[PBEsol] tetragonal Pd4Co3Fe8Mn [P4mm, #99], in the MnFe8Co3Ni4 lattice (remark: doubtful): calculated band gap E_g = 0.0 eV
[HSE06] tetragonal Al4Ni [I4/m, #87], ε_biax = +2.4% in the (001) plane: calculated band gap E_g = 0.0 eV
[HSE06] cubic TaHf [Pm-3m, #221], ε_biax = -1.5% in the (001) plane: calculated band gap E_g = 0.0 eV
[HSE06] monoclinic Au6PdHf [C2/m, #12], ordering with C2/m symmetry, 83% of pairs unlike: calculated band gap E_g = 0.0 eV
[HSE12s] tetragonal Li8AuCu [I41/a, #88], ε_biax = -0.5% in the (001) plane: calculated band gap E_g = 0.0 eV
[SCAN+rVV10] trigonal BiAs2Te3 [P-3m1, #164], +2.4% [1-100]/[0001] shear strain: calculated band gap E_g = 0.0 eV
[HSE06+D3(BJ)] triclinic C22H18O2 [P-1, #2]: calculated band gap E_g = 3.1 eV
[r2SCAN] Pb4CaTe5 [R-3m]: calculated band gap E_g = 1.3 eV
[PBEsol] cubic Pd6Mg2B [Fm-3m, #225], ε = +3% along [110], all other strain components zero: calculated band gap E_g = 0.0 eV
[HSE06] monoclinic RuMoTa4C2N4 [Cm, #8], +1.5% (001) biaxial strain, out-of-plane dimension fixed: calculated band gap E_g = 0.0 eV
[r²SCAN+D3(BJ)] monoclinic HgNbI4 [C2/m, #12]: calculated band gap E_g = 0.0 eV
[r2SCAN] Pb4SnS5 [R-3m]: calculated band gap E_g = 0.4 eV [experiment: Pb0.8Sn0.2S (alloy, Pnma): band gap = 1.22 eV (295 K, diffuse reflectance)]
[HSE06] monoclinic CuGe2P3 [Cc, #9], under an applied pressure of 1 GPa: calculated band gap E_g = 0.7 eV [experiment: CuGe2P3 (phase not stated) at ambient pressure: band gap = 0.9 eV (298 K)]
[MS2] orthorhombic MgPb2GeS4 [Pmm2, #25]: calculated band gap E_g = 0.2 eV
[PBEsol0] K2Zn2STeSe [Cm]: calculated band gap E_g = 3.2 eV
[mBEEF] Ti2NbMoS8 [Pmm2], +1% uniaxial strain along [100]: calculated band gap E_g = 0.0 eV
[DD-RSH-CAM] HfZr3O8 [I-42m], -0.75% biaxial strain in the (100) plane: calculated band gap E_g = 6.7 eV
[PBEsol] cubic Co7Ti [Fm-3m, #225], ε_biax = -2.25% in the (001) plane: calculated band gap E_g = 0.0 eV
[GLLB-SC] tetragonal Ga2TeSe4 [I4/m, #87], uniaxial [001] strain of +2%: calculated band gap E_g = 2.7 eV
[HSE06+D3(BJ)] triclinic C9H5N [P-1, #2]: calculated band gap E_g = 3.9 eV
[HISS] orthorhombic NiCaSi2 [Cmcm, #63]: calculated band gap E_g = 0.0 eV
[HISS] cubic In8IrCu3 [Pm-3m, #221], under an applied pressure of 1.5 GPa: calculated band gap E_g = 0.0 eV
[PBEsol+SOC] UNi2B2C [I4/mmm]: calculated band gap E_g = 0.0 eV
[HSE06+D3(BJ)] trigonal LaHBrI [P3m1, #156]: calculated band gap E_g = 4.3 eV
[rSCAN] tetragonal TaScSr2O6 [P4/mmm, #123], uniaxial [001] strain of +1.5%: calculated band gap E_g = 1.7 eV
[HSE06] monoclinic Ag2Au3Co3 [Pm, #6], in the Co3Au3In2 lattice: calculated band gap E_g = 0.0 eV
[HSE06] La5Zn2Sn [I4/mcm]: calculated band gap E_g = 0.0 eV
[MS1] tetragonal Zn3FeSc4 [P4/mmm, #123]: calculated band gap E_g = 0.0 eV
[AM05] orthorhombic BiAg3O4 [Fmm2, #42]: calculated band gap E_g = 0.0 eV
[mBJ] trigonal mercury(II) selenide [P3221, #154], uniaxial [1-100] strain of +2.4%: calculated band gap E_g = 1.9 eV [experiment: unstrained HgSe (F-43m): band gap = 0.0 eV (zero-gap material)]
[B3PW91] Zr3PtS6Se2 [P3m1], -4.5% biaxial strain in the (0001) plane, other dimensions held: calculated band gap E_g = 0.9 eV
[HSE06] monoclinic strontium orthovanadate [C2, #5], ε_biax = -1.6% in the (001) plane: calculated band gap E_g = 5.2 eV [experiment: unstrained Sr3V2O8 (rhombohedral, R-3m): optical gap = 3.85 eV (fundamental absorption boundary, optical absorption)]